[DFT (r2SCAN)] monoclinic strontium zirconate (space group C2/m, No. 12) (remark: without LO-TO splitting): highest-frequency Γ mode without LO–TO splitting = 657 cm^-1
[HSE06+D3] orthorhombic silicon disulfide (space group Ibam, No. 72), +3% uniaxial strain parallel to [100]: volume = 26.4 Å³ per atom [measured: unstrained SiS2 (Ibam): volume = 24.65 Å³/atom (diffraction)]
[DFT (r2SCAN)] tetragonal HfTaN (space group P4/nmm, No. 129): volume = 14.1 Å³ per atom
[DFT (r2SCAN)] BaZrO3 (space group I4/mcm), +1.5% biaxial strain in the (001) plane (remark: doubtful): ΔE vs. the undeformed cell = 6.921 meV atom⁻¹, average in-plane stress (σxx + σyy)/2 (tensile > 0) = 4.897 GPa
[DFT (r2SCAN)] orthorhombic Sr3HfTi2Pt6 (space group Cmmm, No. 65): heat of formation = -0.90 eV atom⁻¹
[DFT (PBEsol)] cubic Sr6AlFeO2 (space group Fm-3m, No. 225), -0.5% uniaxial strain parallel to [111]: total magnetic moment per atom = 0.19 Bohr magnetons per atom
[HISS+SOC] kesterite Cu2ZnGeTe4, -2% uniaxial strain parallel to [100]: calculated energy band gap = 0.74 eV
[HSE12s] orthorhombic Sc2Ru3Sn (space group Cmmm, No. 65): lowest zone-center optical phonon frequency (negative if imaginary) = 127.1 cm^-1
[DFT (PBEsol)] tetragonal SrSiAs2 (space group I-42d, No. 122) (remark: doubtful): average electronic part of the relative permittivity = 11.68, direction-averaged n(0) = 3.417
[DFT (r2SCAN)] In2BiPO8 (space group Immm): volume = 11.6 Å³ per atom
[DFT (r2SCAN)] cubic BaAlF6 (space group Fm-3m, No. 225) (remark: without LO-TO splitting): highest-frequency Γ mode without LO–TO splitting = 585 cm^-1
[TASK] CrP (space group I41md): mean density of states in a window of roughly ±0.2 eV centred on EF = 0.841 states/eV per atom, mean Fermi speed = 2.637 10⁵ m/s